Computed values

According to r2SCAN, Ti4CN2 (Cmcm) has a shear modulus of 155 GPa and a Young's modulus of 384 GPa.

At the r2SCAN level, Ag2CuSbS4 (I-4) shows a volume of 22.4 Å³/atom.

According to r2SCAN, stannite CuZn2GaSe4 (I-42m) has a density of 5.41 g/cm³, an energy above competing phases of 4 meV/atom and a cohesive energy of 3.18 eV/atom.

According to r2SCAN, a (0001) slab of ZrNiGa (P-62c) (spin-restricted) has a surface energy of 2.14 J/m2.

At the PBEsol+DMFT at 600 K, paramagnetic level, Ruddlesden-Popper bilayer calcium ruthenate shows a mass enhancement by DMFT of 3.51, an electronic heat capacity coefficient γ by DMFT, per formula unit of 116.2 mJ/(mol K²), a largest instantaneous local moment along one axis by DMFT of 1.96 μB, a paramagnet's largest lasting local moment along one axis by DMFT of 1.46 μB and a paramagnet's gap by DMFT of 0.0 eV.

At the diffusion Monte Carlo on cohesion (with LDA's fixed nodes, against r2SCAN+rVV10) level, RbCaAs (P4/nmm) shows a correction by diffusion Monte Carlo to the cohesive energy of -0.23 eV per atom.

At the r2SCAN level, Mn8Ge (Fmmm) shows a bulk modulus of 81 GPa.

At the diffusion Monte Carlo on cohesion (with LDA's fixed nodes, against r2SCAN) level, Ca(SH)2 (P-3m1) shows a correction by diffusion Monte Carlo to the cohesive energy of -0.03 eV per atom.

At the r2SCAN+U level, V4O5 (I4/m) shows a volume of 10.1 Å³/atom.

At the r2SCAN level, cubic Laves phase LaRu2 (remark: the crystal is unstable) shows an energy to give off solid La of 0.30 eV per La atom.

According to r2SCAN, LiCaLaH6 (P3) has a net moment of 0.00 μB/atom.

At the r2SCAN+rVV10 level, the (10-2) surface of Bi3SbS6 (P21/m) shows a surface energy of 0.30 J/m2.

At the r2SCAN+U level, Pb2Ti3O8 (C2/m) shows a shear modulus of 38 GPa and a Young's modulus of 98 GPa.

At the r2SCAN+U level, Fe8O9 (P1) shows a shear modulus of 55 GPa and a Young's modulus of 147 GPa.

According to r2SCAN, Th5AsS4 (Immm) has a volume of 24.2 Å³/atom.

At the revTPSS level, TiV3 (P4/nmm) shows a net moment of 0.00 μB/atom.

At the HSE06 level, brownmillerite Sr2ScGaO5 shows a calculated least direct gap of 4.51 eV.

According to r2SCAN, CsSbO2 (C2/c) has a shear modulus of 13 GPa and a Young's modulus of 32 GPa.

At the r2SCAN+DMFT at 600 K with J = 0.5 eV level, YNiO3 (Pnma) (j: 0.5, double counting: following, bands: r2scan, kelvin: 600) shows a magnetic ions' share of the states at the poorer edge of the gap by DMFT, taken as 0 if there is no gap or a wide band sets it of 0.00 %.

According to r2SCAN, Y5Sb4 (I4/m) has a bulk modulus of 54 GPa.

At the RPBE level, MgCu2-type SrPt2 (compare: elements) shows a volume in RPBE of 20.95 Å³ per atom and a formation energy in RPBE of -0.828 eV per atom.

At the r2SCAN level, the (001) surface of Ba4ZnSi3 (Amm2) shows a surface energy of 0.27 J/m2.

At the r2SCAN+rVV10 level, SrSn3Te4 (P4/mmm) shows a bulk modulus of 41 GPa.

At the rev-vdW-DF2 level, AlGeSe3 (R-3) shows a net moment of 0.00 μB/atom.

At the r2SCAN+rVV10 level, a (100) slab of niobium tetratelluride (NbTe4) (P4/mcc) shows a work function of 4.86 eV.

At the r2SCAN level, Sr2Al2O5 (Ima2) shows a bulk modulus of 140 GPa.

According to r2SCAN, Zr4CuGe (P4/mcc) has a density of 7.05 g/cm³, an energy above competing phases of 42 meV/atom, a cohesive energy of 5.51 eV/atom and a states at Fermi level of 1.09 per eV per atom.

According to r2SCAN, double perovskite Sr2YSbO6 has a volume of 14.1 Å³/atom.

At the HSE06 level, SrCd2P2 (P-3m1) shows a calculated band gap of 1.48 eV. When SrCd2P2 (P-3m1) is measured, the band gap is 1.29 eV (a direct gap, at 298 K, by photoluminescence, on a powder).

According to r2SCAN+rVV10, the (10-10) surface of Sc2GeN (P63/mmc) has a work function of 3.28 eV.

According to HSE06, SrV4O10 (P-1) has a volume of 12.8 Å³/atom.

At the r2SCAN level, a (100) slab of K2BaF4 (I41/amd) shows a surface energy of 0.39 J/m2.